Simulation summary

PBE+D3(BJ) predicts that Pt3SSe4Te in Cm has a cell volume per atom of 21 Å³/atom.
PBEsol predicts that ordered AuCl0.5Br0.5 in Amm2 has a cell volume per atom of 21 Å³/atom.
SevenNet-l3i5 (machine-learned potential) gives ordered CdSe0.5Te0.5 in R3m a cell volume per atom of 33 Å³/atom.
PBEsol predicts that tetragonal RuNb (under 12 GPa pressure) has a cell volume per atom of 15 Å³/atom. When RuNb (P4/mmm) at ambient pressure is measured, the volume is 15.21 Å³/atom (diffraction).
GFN1-xTB (tight binding) gives ordered WS1.25Se0.75 in Pm (+0.5% isotropic strain within the (001) plane) a cell volume per atom of 18 Å³/atom.
PET-MAD-S 1.6 (machine-learned potential) predicts that FeLiP in P4/nmm (-1.5% [001] uniaxial strain) has a cell volume per atom of 13 Å³/atom.
PBEsol gives olivine-type Al2MgS4 (+0.75% isotropic strain within the (010) plane) a cell volume per atom of 19 Å³/atom. In the lab, unstrained Al2MgS4 (Pnma) shows a volume of 19.10 Å³/atom (diffraction).
r2SCAN predicts that Pb3Cd3S2Se4 in P4mm (-0.8% biaxial strain in the (110) plane) has a cell volume per atom of 25 Å³/atom.
PET-OMat-S (machine-learned potential) predicts that CePd2Ga2 in P4/nmm (-0.75% biaxial strain in the (110) plane) has a cell volume per atom of 19 Å³/atom.
EAM (force field) gives Ni6PtFe in Fm-3m (+1% isotropic strain within the (111) plane) a cell volume per atom of 11 Å³/atom.
PBE predicts that zinc-blende GaSb in F-43m has a cell volume per atom of 30 Å³/atom.
PBEsol gives Al4InScN6 in Cm (-1.5% isotropic strain within the (010) plane) a cell volume per atom of 12 Å³/atom.
PBEsol predicts that ordered PdGe0.5Si0.5 in C222 has a cell volume per atom of 15 Å³/atom.
PBE+D3(BJ) gives InCuBr4 in P3m1 a cell volume per atom of 26 Å³/atom.
PBE gives Ti3Se2O4 in C2 a cell volume per atom of 25 Å³/atom.
PBE+D3(BJ) predicts that S in P3_221 has a cell volume per atom of 23 Å³/atom. In the lab, S (Fddd) shows a volume of 26.15 Å³/atom (293 K, diffraction).